Calculated properties

According to HSE06@PBE, neutral antisite Se on the Te sublattice (next to 2 Bi and 1 Sb) in monoclinic BiSb3Se3Te3 in Pm (cell size N_atoms = 40) has a computed largest eigenvalue gap in the neighborhood of the Fermi level of 0.403 eV and a computed HOMO-LUMO energy gap ΔEHL of 0.403 eV.
According to GGA-PBE, a neutral O vacancy (site 4 of 8) in Al2TaNbO8 in Cm (36-atom cell) has a computed largest eigenvalue gap in the neighborhood of the Fermi level of 2.538 eV and a computed HOMO-LUMO energy gap ΔEHL of 0.919 eV.
According to HSE06+D3(BJ), hexagonal Ga2AlN3 in P63mc has a computed largest eigenvalue gap in the neighborhood of the Fermi level of 3.602 eV and a computed HOMO-LUMO energy gap ΔEHL of 3.602 eV. Measurements on Ga2AlN3 (alloy, P63mc) find a band gap of 4.09 eV (film, photoluminescence peak).
At the HSE06 hybrid DFT level, neutral interstitial O in rhombohedral SnSb2Te4 in R-3m (cell size N_atoms = 28) shows a computed largest eigenvalue gap in the neighborhood of the Fermi level of 0.526 eV and a computed HOMO-LUMO energy gap ΔEHL of 0.526 eV.
According to PW91, half-Heusler TiPtSn in F-43m has a computed largest eigenvalue gap in the neighborhood of the Fermi level of 0.818 eV and a computed HOMO-LUMO energy gap ΔEHL of 0.818 eV.
According to GGA-PBEsol, a neutral vacancy on the Se sublattice in stannite-type CuZn2InSe4 (cell size N_atoms = 32) has a computed largest eigenvalue gap in the neighborhood of the Fermi level of 0.646 eV and a computed HOMO-LUMO energy gap ΔEHL of 0.646 eV.
According to HSE06@PBE, a neutral Te vacancy (site 2 of 2) in WMo3Se6Te2 in P3m1 (36-atom cell) (remark: doubtful) has a computed largest eigenvalue gap in the neighborhood of the Fermi level of 0.643 eV.
At the r2SCAN meta-GGA level, a neutral vacancy on the Li sublattice in tetragonal CsLiBr2 in P4/nmm (cell size N_atoms = 32) shows a computed largest eigenvalue gap in the neighborhood of the Fermi level of 4.942 eV and a computed HOMO-LUMO energy gap ΔEHL of 0.000 eV.
According to HSE06 hybrid DFT, a substitutional N impurity at the O site (site 2 of 3) in orthorhombic BaTiO3 in Pmm2 (+0.8% (100) epitaxial strain, dopant fraction 1/24) (remark: doubtful) has a computed largest eigenvalue gap in the neighborhood of the Fermi level of 2.000 eV. Experimentally, undoped BaTiO3 (tetragonal, P4mm) has a band gap of 3.3 eV.
According to HSE06 hybrid DFT, Hf2ZrTiO8 in I-4 has a computed largest eigenvalue gap in the neighborhood of the Fermi level of 4.993 eV and a computed HOMO-LUMO energy gap ΔEHL of 4.993 eV.
According to HSE06@PBE, a neutral P-on-As antisite (site 4 of 4) in Al5PAs4 in Cm (30-atom cell) has a computed largest eigenvalue gap in the neighborhood of the Fermi level of 2.103 eV and a computed HOMO-LUMO energy gap ΔEHL of 2.103 eV.
At the GGA-PBE level, tetragonal GeSi2N4 in I-42d shows a computed largest eigenvalue gap in the neighborhood of the Fermi level of 3.108 eV and a computed HOMO-LUMO energy gap ΔEHL of 3.108 eV.
According to GGA-PBEsol, a 2D sheet of Ga2TeSe has a computed largest eigenvalue gap in the neighborhood of the Fermi level of 1.262 eV and a computed HOMO-LUMO energy gap ΔEHL of 1.262 eV.
According to HSE06 hybrid DFT, a substitutional Au impurity at the Hg site in trigonal HgZn3S3Se in P3m1 (1 in every 4 substituted) has a computed largest eigenvalue gap in the neighborhood of the Fermi level of 0.887 eV and a computed HOMO-LUMO energy gap ΔEHL of 0.000 eV.
At the DFT-LDA level, a neutral vacancy on the Se sublattice (site 1 of 3) in hexagonal W2SSe3 in P-6m2 (cell size N_atoms = 36) shows a computed largest eigenvalue gap in the neighborhood of the Fermi level of 0.548 eV and a computed HOMO-LUMO energy gap ΔEHL of 0.548 eV.
At the GGA-PBE level, TlInS2-II shows a computed largest eigenvalue gap in the neighborhood of the Fermi level of 0.410 eV and a computed HOMO-LUMO energy gap ΔEHL of 0.410 eV. In the lab, TlInS2 (C2/c) shows a band gap of 2.2 eV (indirect).